1T-TaS₂, nanosheet, 2 layers by PBE+D3(BJ) → energy of cleavage 0.61 J/m2
ordered Ge₀.₇Si₀.₃ (Cm) by DFT (PBEsol) → lattice constant a 6.871 Å, b-axis lattice constant 3.970 Å, lattice constant c 16.31 Å
beta-Si3N4 (P63/m), C substituting for N (site 1 of 2), 1 in 16 by DFT (PBEsol) (remark: doubtful) → total spin magnetic moment of the cell 1 Bohr magnetons, max. atomic spin moment m_s 0.225 Bohr magnetons
In₄P₂AsSb (Pm), neutral P-on-As antisite defect (PAs), 32-atom cell by HSE06 hybrid DFT → calculated E_LUMO − E_HOMO 0.068 eV
MnP-type PdSi (Pnma) by DFT (PBEsol) → average volume per atom 14.5 A^3/atom; vs measured: volume = 14.51 Å³/atom (diffraction)
W₄S₄Se₃Te (Pm) by GFN1-xTB (tight binding) (remark: doubtful: it relaxed to a cell whose proportions differ from the given one's by over 8%) → bulk modulus B 66 GPa
ZnO, (101̄0)-oriented surface, 8.4 Å film by rigid-ion Morse (force field) → specific surface energy 1.22 J/m2
CuBi (P63/mmc) by DFT (PBEsol) → average volume per atom 20.8 A^3/atom